vacancy-ordered double perovskite Cs₂SnCl₆ / vdW-DF-cx / electron effective mass 0.54 m_e
CuBiS₂ (space group R3̄m) / r²SCAN / formation energy -0.23 eV/atom [experiment: CuBiS2 (Pnma): formation enthalpy = -138.2 kJ/mol (298 K, EMF)]
BiSbTe3, sheet, -0.5% biaxial strain in its plane / PBEsol / mean distance to the nearest neighbour 3.035 Å / height between the outermost atoms 7.470 Å / shortest distance from Bi to its first shell of neighbours 3.031 Å / longest distance from Bi to its first shell of neighbours 3.221 Å
Fe₂CoNi (space group P4/mmm), +0.5% uniaxial strain parallel to [001] / PBEsol / density of states within about 0.2 eV of the Fermi level 1.188 states/eV per atom / mean Fermi velocity 2.306 10⁵ m/s / spin polarisation near the Fermi level -76.16 % / largest spin moment on one atom 2.664 μB / energy relative to the unstrained cell 0.047 meV/atom / uniaxial stress, positive in tension 0.355 GPa
TaVN₂ (space group P6̄m2), biaxial ε_∥ = -1%, (0001) plane / r²SCAN / volume 9.6 Å³/atom
TaNbMoP3 (space group Amm2), +2% uniaxial strain along [100] / r²SCAN / longest distance from Nb to its first shell of neighbours 2.545 Å / mean transverse strain -0.723 %
RbAuSe (space group Cmcm), biaxial ε_∥ = +2.4%, (100) plane / PW91 / electron effective mass 0.96 m_e
WMo2N3 (space group C2/m), C2/m order with 33% unlike pairs / optB88-vdW / density of states within about 0.4 eV of the Fermi level 0.467 states/eV per atom
Al₅Co₂MnNi₂ (space group P4/mmm) / MACE-MPA-0 (machine-learned potential) / bulk modulus 153 GPa
La₃Ru₈B₆ (space group Fmmm), shear strain of +5.4% between the [100] and [001] directions / r²SCAN / density of states within about 0.4 eV of the Fermi level 0.631 states/eV per atom / energy relative to the unstrained cell 9.364 meV/atom / shear stress 4.190 GPa
Al₂Ga₂P₃As (space group Pm), +1.6% uniaxial strain parallel to [100] / HSE06@PBE / calculated smallest direct gap 2.152 eV
Zr₃Ag (space group Pm3̄m), biaxial ε_∥ = -1%, (001) plane / PBEsol / calculated band gap 0.00 eV
ZrRuCo5Ge6 (space group Cmm2), -1.5% biaxial strain in the (010) plane / PBEsol / volume 12.9 Å³/atom
Ga₈Se₇S (space group P3m1), biaxial ε_∥ = +1%, (0001) plane / PET-MAD-S 1.6+D3(BJ) (machine-learned potential) / energy relative to the unstrained cell 1.804 meV/atom / mean in-plane stress, positive in tension 1.180 GPa
PtSi (space group Pm3̄m) / PBE / density of states within about 0.2 eV of the Fermi level 0.328 states/eV per atom / mean Fermi velocity 9.844 10⁵ m/s
wurtzite InN, biaxial ε_∥ = -2.25%, (0001) plane / PBE (remark: without LO-TO splitting) / highest zone-center phonon 566 cm-1 [experiment: InN (F-43m): highest zone-centre phonon = 457 cm⁻¹ (film, Raman scattering)]
MnNi₂V₂O₈ (space group Cmce) / PBE+U / largest spin moment on one atom 4.550 μB
K2Be2AsP (space group P-6m2) / PBEsol / density 2.622 g/cm³ / mean distance to the nearest neighbour 2.578 Å / lattice constant a 3.797 Å / lattice constant c 10.26 Å / mean distance from the P site to its 3 nearest neighbours 2.192 Å
Ge₂SnC₃ (space group P3m1) / LDA (remark: doubtful: the gap is so narrow that the bands may be crossed or inverted) / calculated smallest direct gap 0.714 eV
Ir2Co3Ni (space group C2/m), -1.2% uniaxial strain along [001] / PBEsol / magnetic moment 0.88 μB/atom
InGaP2 (space group P3m1) / PBE / volume 23.9 Å³/atom
SnPtS4 (space group P2/m), +0.5% biaxial strain in the (100) plane / PBE+D3(BJ) (remark: without LO-TO splitting) / highest zone-center phonon 330 cm-1
BaK2S2 (space group P-3m1), -0.5% uniaxial strain along [11-20] / PBEsol / electron effective mass 0.32 m_e
GeSi₃O₈ (space group Immm), at a pressure of 6 GPa / PBEsol (remark: without LO-TO splitting) / highest zone-center phonon 931 cm-1